Calculated properties

Formula & Space group & Case & Method & Remark & Result & experiment \\
\hline
ordered Hf$_{0.5}$Ti$_{0.5}$O$_2$ & P2$_1$/m & - & MACE-MPA-0 (machine-learned potential) & - & volume 11.9 Å³ per atom & - \\
wolframite-type scandium orthotantalate & - & (001) surface plane, 7.7 Å thick & GGA-PBE & - & surface energy 1.33 J m-2 & - \\
AgCl (silver monochloride) & P6$_3$mc & (10$\bar{1}$0) surface plane, 14.5 Å thick & GGA-PBE & - & calculated direct gap E$_g$,dir 1.504 eV & bulk AgCl (Fm-3m): smallest direct gap = 5.1 eV (roughly, at an unstated temperature, from the absorption edge) \\
PbSe (lead monoselenide) & Cmcm & - & DFT-LDA & - & ΔE$_f$ -0.47 eV per atom & PbSe (Fm-3m): formation enthalpy = -102.9 kJ/mol (298 K) \\
ordered Sn$_{0.25}$Ge$_{0.75}$ & Pmn2$_1$ & - & r²SCAN & - & cell length a 4.166 Å; b-axis length 13.69 Å; lattice parameter c 7.223 Å & - \\
KF (potassium fluoride) & Fm$\bar{3}$m & (001) surface plane, 8.1 Å thick & r²SCAN & - & calculated direct gap E$_g$,dir 5.936 eV & bulk KF (rocksalt, Fm-3m): band gap = 10.7 eV \\
Pt$_3$SSe$_5$ & P3m1 & neutral Se-on-S antisite defect ($\mathrm{Se_{S}}$), pure-element reservoirs, 36-atom supercell & optB88-vdW & doubtful: it includes the strain energy of another functional's geometry & formation enthalpy 0.35 eV & - \\
AlB2-type vanadium diboride & P6/mmm & - & WC & - & mean density of states in a window of roughly ±0.4 eV centred on E$_F$ 0.388 states/eV per atom & - \\
stishovite (silicon(IV) oxide) & - & N atom occupying an O lattice site ($\mathrm{N_{O}}$), 6.25% N doping, +1% biaxial strain in the (001) plane & GGA-PBEsol & - & calculated largest energy gap near the Fermi level 4.262 eV; calculated E$_{gap}$ (HOMO-LUMO) 0.555 eV & undoped SiO2 (P42/mnm): optical gap = 8.75 eV (single crystal, 290 K, optical absorption threshold) \\
SnGeTe2 & C2/m & (11-20) surface, 8.6 Å film & DFT-LDA & - & calculated electronic band gap 0.44 eV & - \\
TaW$_2$ & Fmmm & -1.2% biaxial strain in the (001) plane ({110} of the parent cubic lattice) & GGA-PBE & - & mean density of states in a window of roughly ±0.4 eV centred on E$_F$ 0.490 states/eV per atom & - \\
ordered Zr$_{0.5}$Ti$_{0.5}$O$_2$ & Pmn2$_1$ & (100) surface plane, 3.9 Å thick & SevenNet-l3i5 (machine-learned potential) & - & surface energy 0.38 J m-2 & - \\
Fe$_2$Si (diiron silicide) & I4/mmm & (001) surface plane, 13.2 Å thick & r²SCAN & doubtful & electron work function 4.53 eV & - \\
LiCa$_4$GaAs$_4$ & Cm & (010) surface plane, 6.4 Å thick & GGA-PBE & - & ionization energy 3.57 eV & - \\
Cd2ZnSeTe2 & P3m1 & (11-20) surface, 8.8 Å film & WC & doubtful: it includes the strain energy of another functional's geometry & surface energy 0.32 J m-2 & - \\
Re2RuB2 & P4/mbm & W substituting for Re, 12.5% W & r²SCAN & - & mean density of states in a window of roughly ±0.4 eV centred on E$_F$ 0.538 states/eV per atom & - \\
PtNiGeSi & Pmn2$_1$ & (100) surface plane, 7.0 Å thick & MACE-MPA-0 (machine-learned potential) & - & surface energy 1.34 J m-2 & - \\
TaMoTe$_4$ & P$\bar{6}$m2 & Fe atom occupying a Mo lattice site ($\mathrm{Fe_{Mo}}$), 1/4 substitution & WC & doubtful: the average over energy may be far from the value at the Fermi level itself, and can even change the other way & mean density of states in a window of roughly ±0.4 eV centred on E$_F$ 0.565 states/eV per atom & - \\
PbSb$_2$Te$_4$ & R$\bar{3}$m & ultrathin sheet, 2 ML & HSE & - & ionization energy 4.97 eV & - \\
ordered W$_{0.25}$Mo$_{0.75}$STe & P3m1 & Br atom occupying a Te lattice site ($\mathrm{Br_{Te}}$) (site 1 of 4), 1/12 substitution & rev-vdW-DF2 & - & energy of substitution 0.40 eV & - \\
Ni$_2$AgSn & Fm$\bar{3}$m & (110) surface plane, 8.6 Å thick & optB88-vdW & - & mean density of states in a window of roughly ±0.2 eV centred on E$_F$ 0.627 states/eV per atom & - \\
In$_2$CS & R3m & neutral O interstitial ($\mathrm{O_{i}}$), supercell of 28 atoms & GGA-PBE & - & calculated largest energy gap near the Fermi level 0.212 eV; calculated E$_{gap}$ (HOMO-LUMO) 0.048 eV & - \\
AlN (aluminium nitride) & F$\bar{4}$3m & (110) surface plane, 12.4 Å thick & DFT-LDA & doubtful: it includes the strain energy of another functional's geometry & surface energy 2.53 J m-2 & - \\
GeSi$_2$N$_4$ & Pm & Al atom occupying a Si lattice site ($\mathrm{Al_{Si}}$) (site 1 of 4), 1/8 substitution & GGA-PBEsol & doubtful: the moment doesn't fit the electron count, so bands are partly filled on this k-mesh & net spin magnetic moment per cell 0.702 Bohr magnetons; highest spin moment of any atom 0.134 Bohr magnetons & - \\